Simulation summary

Au5AgGa (P4/mmm) | HSE06 hybrid DFT | calculated band gap Eg 0.00 eV
Sr2Ag8ZnHg (No. 187) | HSE06 hybrid DFT | shear sound speed (polycrystalline) 1.717 km/s | elastic Debye temperature θD 203.1 K
Ta2Ti2Ir3Rh (Fmmm), on the lattice of Ta2Mn2Ir3Rh | r2SCAN meta-GGA | near-Fermi-level density of states (DOS, window half-width ≈ 0.2 eV) 0.866 states/eV per atom
NbMnRuIr (No. 216), under biaxial strain of +1% in the (111) plane | r2SCAN meta-GGA | lowest optical-branch frequency at the BZ center (negative for an imaginary mode) 172.8 1/cm
V4NiPd (No. 65), under biaxial strain of -1.5% in the (001) plane | r2SCAN meta-GGA | distance from vanadium to the furthest atom in its first coordination sphere 2.821 Å | ε⊥ (normal to the (001) plane) 2.456 %
TiV4W (No. 216) | SevenNet-l3i5 (machine-learned potential) | lowest optical-branch frequency at the BZ center (negative for an imaginary mode) 105.4 1/cm
paramontroseite VO2 (Pnma) | PBEsol+DMFT | max. long-lived d moment (PM state) 0.713 μ_B | largest unscreened (instantaneous) d-shell local moment 1.587 μ_B | quasiparticle mass enhancement 2.127
CuAu-ordered CuInS2 (No. 115) | LAK | calculated lowest direct band-gap energy E_dir 0.628 eV; vs experimental value: CuInS2 (I-42d): band gap = 1.56 eV (powder, optical transmission)
NbWTa2Si4 (No. 25) | HSE06 hybrid DFT | calculated band gap Eg 0.00 eV
WC-type NbN (No. 187), +1.5% shear deformation between [11-20] and [1-100] | DFT (PBEsol) (remark: doubtful) | direction-averaged ωp 1.666 eV; vs experimental value: NbN (Fm-3m): plasma energy = 7.17 eV (film, 295 K, Drude-Lorentz fit to published optical spectra)
ordered Al0.5Ga0.5N (No. 160), under biaxial strain of +0.8% in the (0001) plane | r2SCAN meta-GGA | ε⊥ (normal to the (0001) plane) -0.308 %
ordered Ta0.75Nb0.25N (No. 187) | PET-MAD-S 1.6 (machine-learned potential) | B0 271 GPa